First-principles data

Experimentally, ZnSnSb2 (I-42d) has a band gap of 0.4 eV. HSE06 hybrid DFT gives chalcopyrite zinc tin antimonide a calculated direct band gap of 0.49 eV.
r2SCAN meta-GGA predicts that sulvanite copper niobium sulfide (P4̄3m) has a calculated direct band gap of 2.25 eV.
DFT (PBE) gives orthorhombic barium manganese tetrafluoride (Cmc2₁) a calculated direct band gap of 2.72 eV.
vdW-DF-cx gives monoclinic BaAl₄Se₇ (Pc) a calculated direct band gap of 2.45 eV.
DFT (PBE) predicts that half-Heusler HfNiSn (F-43m) has a calculated direct band gap of 1.13 eV.
mTASK predicts that wurtzite-derived zinc silicon nitride (r2SCAN-optimized structure) has a calculated direct band gap of 4.85 eV.
Experiment gives KIO3 (P1) an optical gap of 4.02 eV (single crystal, 298 K, optical absorption edge). r2SCAN+D4 predicts that rhombohedral KIO3 (R3m) has a calculated direct band gap of 2.86 eV.
PBE0 gives CaMn2O4 (Pbcm) a calculated direct band gap of 4.67 eV.
LC-ωPBE gives SrCrO4 (P21/c) (on the r2SCAN structure) a calculated direct band gap of 9.85 eV.
Measurements on SrSe (Fm-3m) find a smallest direct gap of 4.47 eV (NaCl structure, 2 K, at X). RPBE predicts that B1 strontium monoselenide has a calculated direct band gap of 2.90 eV.
Experiment gives BiOI (P4/nmm) a smallest direct gap of 1.94 eV (298 K, optical absorption). HSE06, corrected for spin-orbit coupling predicts that tetragonal bismuth(III) oxyiodide has a calculated direct band gap of 2.06 eV.
When Bi2Mo3O12 (P21/c) is measured, the band gap is 2.88 eV. revPBE+D3 predicts that monoclinic dibismuth trimolybdenum dodecaoxide (P2₁/c) (remark: D3 may have made this false; it relaxed far from the starting structure) has a calculated direct band gap of 2.75 eV.
Experimentally, Cs2ZnGe3Se8 (P212121) has a band gap of 2.31 eV (orthorhombic). G₀W₀@r2SCAN predicts that orthorhombic Cs₂ZnGe₃Se₈ (P2₁2₁2₁) (r2SCAN+rVV10 optimized structure) has a calculated direct band gap of 2.84 eV.
When ThOSe (P4/nmm) is measured, the band gap is 1.65 eV (single crystal, single-crystal optical absorption). HSE06 hybrid DFT predicts that tetragonal thorium oxide selenide (P4/nmm) (r2SCAN-optimized structure) has a calculated direct band gap of 1.61 eV.
In experiments on LiZnN (F-43m), the band gap is 1.98 eV (photoacoustic spectroscopy). BLYP gives Nowotny–Juza lithium zinc nitride a calculated direct band gap of 0.49 eV.
Measurements on RbI (Fm-3m) find a band gap of 6.0 eV (rocksalt, 80 K, direct, Γ15(3/2)-Γ1 interband threshold, optical absorption). HLE17 predicts that rock-salt rubidium iodide (r2SCAN+rVV10 optimized structure) has a calculated direct band gap of 5.39 eV.
Experiment gives NaInO2 (R-3m) a band gap of 3.9 eV (rhombohedral delafossite, powder, diffuse reflectance spectroscopy). HSE06+D3 predicts that rhombohedral sodium indate (R3̄m) has a calculated direct band gap of 3.90 eV.
In experiments on SnS2 (P-3m1), the smallest direct gap is 2.88 eV (CdI2 type, single crystal, forbidden direct transitions, optical absorption). G₀W₀@r2SCAN gives 2H-SnS2 (P-3m1) (on the r2SCAN+rVV10 structure) a calculated direct band gap of 2.98 eV.
r2SCAN meta-GGA predicts that orthorhombic iron(III) oxychloride (Pmmn) has a calculated direct band gap of 1.43 eV.
In the lab, HgGa2S4 (I-4) shows a smallest direct gap of 2.84 eV (thiogallate, 300 K, optical). DD-RSH-CAM with spin-orbit coupling gives defect chalcopyrite mercury gallium sulfide (r2SCAN-optimized structure) a calculated direct band gap of 3.12 eV.
HSEsol predicts that beta-tripotassium hexafluoroaluminate (I4/m) has a calculated direct band gap of 8.85 eV.
revPBE gives Na2B8O13 (P21/c) (remark: it relaxed far from the starting structure) a calculated direct band gap of 5.53 eV.
Experimentally, Li2GeO3 (Cmc21) has an optical gap of 6.0 eV. HSE06 hybrid DFT gives orthorhombic lithium metagermanate (Cmc2₁) a calculated direct band gap of 5.77 eV.
Measurements on Tl3AsS4 (Pnma) find a band gap of 1.8 eV. G₀W₀@r2SCAN, plus r2SCAN's shift by spin-orbit coupling predicts that orthorhombic Tl₃AsS₄ (Pnma) (r2SCAN+rVV10 optimized structure) has a calculated direct band gap of 2.55 eV.
When BaS (Fm-3m) is measured, the smallest direct gap is 3.94 eV (NaCl structure, 2 K, at X). HSE06 hybrid DFT gives rock-salt barium monosulfide (Fm3̄m) (r2SCAN+rVV10 optimized structure) a calculated direct band gap of 3.25 eV.
rVV10 predicts that OsAl2 (I4/mmm) has a calculated direct band gap of 1.22 eV.
G₀W₀@r2SCAN gives orthorhombic Sr₂Bi₂O₅ (Pnma) (r2SCAN-optimized structure) a calculated direct band gap of 4.03 eV.
HSE06 with spin-orbit coupling predicts that olivine cadmium orthogermanate (r2SCAN-optimized structure) has a calculated direct band gap of 2.81 eV.
Experimentally, Y3Sc2Al3O12 (Ia-3d) has a band gap of 6.0 eV (garnet, 298 K). B3LYP predicts that Y₃Sc₂Al₃O₁₂ garnet (r2SCAN-optimized structure) has a calculated direct band gap of 6.48 eV.
As measured, ZrNiSn (F-43m) has a smallest direct gap of 1.0 eV (half-Heusler, single crystal, optical reflectivity with Kramers-Kronig analysis). HSE06, corrected for spin-orbit coupling predicts that half-Heusler ZrNiSn (F-43m) has a calculated direct band gap of 1.08 eV.
DFT (PBE) gives BiO(IO3) (Pca21) a calculated direct band gap of 2.67 eV.
r2SCANh gives trigonal disodium sulfite (P3̄) a calculated direct band gap of 6.54 eV.